## Cu₂HgSiSTeSe₂ (Cm)
DFT (r2SCAN) results
ΔE_f: -0.3 eV atom⁻¹

## K2SeI4 (I4/mmm)
DFT (PBEsol) results
ΔE_f: -1.0 eV atom⁻¹

## AgBS₂ (I4̄2d)
DFT (LDA) results
ΔE_f: -0.4 eV atom⁻¹

## Ca₂SrWO₆ (C2/m)
SCAN+rVV10 results
ΔE_f: -3.0 eV atom⁻¹

## Ti₂Ni (I4/mmm)
SCAN results
ΔE_f: -0.3 eV atom⁻¹
experiment: Ti2Ni (Fd-3m): formation enthalpy -75.8 kJ/mol (give or take 0.018, by solution calorimetry)

## MgZnSn2O6 (Imm2)
MS1 results
ΔE_f: -1.7 eV atom⁻¹

## BaCa₂La (P4/mmm)
PET-OMAD-S (machine-learned potential) results
ΔE_f: 0.1 eV atom⁻¹

## InBPSb (R3m)
DFT (PBEsol) results
ΔE_f: 0.2 eV atom⁻¹

## AgRu₇ (P4/mmm)
DFT (r2SCAN) results
ΔE_f: 0.2 eV atom⁻¹

## AsSbOS₂ (P4/nmm)
DFT (LDA) results
remark: doubtful: it includes the strain energy of another functional's geometry
ΔE_f: -0.5 eV atom⁻¹

## Be4SeS3 (Amm2)
DFT (PBEsol) results
ΔE_f: -1.0 eV atom⁻¹

## Ti₂RuRh (Fm3̄m)
DFT (r2SCAN) results
ΔE_f: -0.8 eV atom⁻¹